trigonal ordered Sn0.5Ge0.125Si0.375 [P3m1], pressurized to 1 GPa by DFT-r2SCAN => density of states within about 0.2 eV of the Fermi level 0.224 states/eV per atom
trigonal V6PdSn [P3] by DFT-r2SCAN => density 7.692 g/cm³, mean distance to the nearest neighbour 2.443 Å, lattice constant a 6.885 Å, lattice constant c 8.372 Å, mean distance from the V site to its first shell of neighbours 2.794 Å
rhombohedral KScTe2 [R-3m] by DFT-PBEsol => lowest optical phonon at the zone centre (negative if imaginary) 92.75 cm⁻¹
orthorhombic Mn3Ni5 [Cmmm] by DFT-r2SCAN (remark: doubtful: it includes the strain energy of another functional's geometry) => formation energy -0.20 eV per atom
monoclinic InCrGaF6 [C2] by r2SCAN+rVV10 => electron effective mass 1.78 electron masses
hexagonal MgAu2Ga [P6_3/mmc], ε_biax = +0.5% in the (11-20) plane by DFT-r2SCAN => volume 18.1 Å³ per atom; vs lab value: unstrained MgAu2Ga (P63/mmc): volume = 17.91 Å³/atom (297 K, diffraction)
orthorhombic Nb2MoO8 [Cmm2], pressurized to 7.5 GPa by GW (G0W0@r2SCAN) => calculated smallest direct gap 2.921 eV
monoclinic V4CoSe8 [C2/m] by PET-OMat-S (machine-learned potential) => lowest optical phonon at the zone centre (negative if imaginary) 58.10 cm⁻¹
monoclinic AgAuSnO2 [C2/c] by DFT-r2SCAN => electron effective mass 0.45 electron masses
monoclinic Ca2LuAgTe4 [P2/m] by DFT-PBEsol => volume 29.1 Å³ per atom
NbCu2CoAl2 [Pmma], +1% uniaxial strain along [010] by DFT-HSE06 => volume 13.1 Å³ per atom
trigonal BaMoSbO6 [P312] by DFT-PBEsol => density of states within about 0.2 eV of the Fermi level 0.276 states/eV per atom